Formula & Space group & System & experimental value & Functional & Remark & Result \\
\hline
LiBrO4 & Cmcm & - & - & rev-vdW-DF2 & - & volume 12.7 Å³ per atom \\
AgCs3Te2 & R-3m & - & - & HSE & - & computed band gap 2.50 eV \\
cesium dibromoiodate(I) & R-3m & - & - & HSE & - & computed band gap 2.79 eV \\
CuGdLiBr5 & I-4 & - & - & r2SCAN+rVV10 & - & formation energy -1.51 eV per atom \\
Cu2Pt3Eu & P6/mmm & - & - & r²SCAN & - & magnetic moment 1.13 μB per atom \\
Ta12Re4PdSe2 & I4/mmm & - & - & r²SCAN & the magnetic order is undecided & magnetic moment 0.02 μB per atom \\
SnNi3SbS2 & R-3m & no spin & - & r2SCAN+rVV10 & - & volume 16.4 Å³ per atom \\
PuO2(OH)2·H2O & P1 & - & - & r2SCAN+rVV10 & the magnetic order is undecided & largest atomic moment 1.65 μB; magnetisation 0.20 T; lead of parallel spins over the best other order 0.0 meV per magnetic atom \\
lanthanum cobalt oxide & C2/c & - & LaCoO3 (R-3c): density = 7280 kg/m³ (298 K, from lattice constants) & r2SCAN+U & - & density 6.88 g/cm³; energy above competing phases 7 meV/atom \\
PbCo2H3O10P2 & P-1 & - & - & r2SCAN+U & - & formation energy -1.79 eV per atom \\
Cr2ZnO2Cl4 & C2/m & - & - & r2SCAN+rVV10 & - & volume 19.1 Å³ per atom \\
molybdenum mononitride & I4_1md & - & - & r²SCAN & - & magnetic moment 0.00 μB per atom \\
CaSi2CN2 & P2_1 & - & - & r²SCAN & - & computed least direct gap 2.76 eV \\
PrRuSi & P4/nmm & - & - & GGA-PBE & - & formation energy -0.75 eV per atom \\
Ni4H3 & Pm-3m & - & - & GGA-PBE & - & density 7.93 g/cm³; energy above competing phases 20 meV/atom; cohesive energy 3.70 eV/atom; states at Fermi level 0.70 per eV per atom \\
W2FeO6 & P4_2/mnm & - & - & HSE & - & computed least direct gap 1.46 eV \\
MnCuRbS2 & I-4m2 & - & - & r²SCAN & - & magnetic moment 0.00 μB per atom \\
PdBaLiSi & P4/nmm & - & - & r²SCAN & - & computed band gap 0.00 eV \\
NbLi3S4 & I-42m & - & - & HSE & - & computed band gap 3.40 eV \\
ZrMgLi2O4 & I-4m2 & - & - & DD-r2SCANH with spin-orbit coupling & - & computed band gap 6.02 eV \\
LaIr3B2 & P6/mmm & - & - & r²SCAN & - & density 14.68 g/cm³; energy above competing phases 41 meV/atom; states at Fermi level 0.33 per eV per atom \\
Mg2Pt3Al & P4/mmm & - & - & GGA-PBE & - & magnetic moment 0.00 μB per atom \\
trivanadium pentoxide & Cmc2_1 & - & V3O5 (C2/c): volume = 10.17 Å³/atom (diffraction) & r2SCAN+U & - & volume 11.2 Å³ per atom \\
RhLi4F7 & F-43m & - & - & HSE & - & computed least direct gap 4.30 eV \\